Simulation summary

Crystal & Space group & System & Theory & Remark & Result & lab value \\
\hline
monoclinic Co$_2$Sr$_3$O$_6$ & C2/m & - & DFT-HSE06 & - & Young's modulus in HSE06 140 GPa; shear modulus in HSE06 54 GPa; bulk modulus in HSE06 112 GPa; Young's modulus over density 26.4 GPa cm³/g & - \\
HgBeTe2 & #122 & - & DFT-HSE06 & - & calculated least direct gap 1.83 eV; calculated band gap with spin-orbit coupling 1.54 eV & - \\
cubic CrCu$_6$O$_8$ & Fm$\bar{3}$m & - & DFT-r2SCAN & - & largest atomic moment 2.12 μB; magnetisation 0.13 T; lead of parallel spins over the best other order 4 meV per magnetic atom & - \\
orthorhombic Ir$_3$Ba$_4$O$_{10}$ & Cmce & - & DFT-r2SCAN & - & volume 14.9 Å³ per atom & volume 14.98 Å³/atom (diffraction) \\
W3MoS8 & P-6m2 & - & HSE06, with r2SCAN's spin-orbit correction & - & calculated band gap in the cell 1.29 eV & Mo0.25W0.75S2 (alloy, P63/mmc): band gap 2.27 eV (1 layer, 300 K, scanning tunnelling spectroscopy) \\
rhombohedral Fe$_{17}$ErNd & R3m & - & DFT-r2SCAN & - & formation energy 0.03 eV per atom & - \\
rhombohedral AlAgCs$_2$F$_6$ & R$\bar{3}$m & - & DFT-r2SCAN & - & shear modulus 11 GPa; Young's modulus 30 GPa & - \\
schafarzikite-type NiSb$_2$O$_4$ & - & - & the RPA on the spins' coupling (on r2SCAN+U's orbitals) & too small to rank the orders & lead of parallel spins by the RPA -5 meV per magnetic atom & - \\
CsMgI3 & P63/mmc & (30-31) surface & DFT-r2SCAN & - & surface energy 0.11 J/m² & - \\
tetragonal Mn$_4$N$_3$ & I4/mmm & - & DFT-r2SCAN & - & shear modulus 101 GPa; Young's modulus 245 GPa & - \\
manganese tungstate & P2/c & - & r2SCAN+U+rVV10 & - & bulk modulus 145 GPa & bulk modulus 131 GPa (single crystal, high-pressure single-crystal diffraction of Macavei and Schulz) \\
trigonal Bi$_2$SrO$_6$ & P$\bar{3}$1m & - & G0W0 from r2SCAN (with r2SCAN's spin-orbit coupling added) & - & calculated least direct gap by G0W0 with spin-orbit coupling 3.33 eV; calculated excess of the least direct gap over the band gap by G0W0 with spin-orbit coupling 0.21 eV & - \\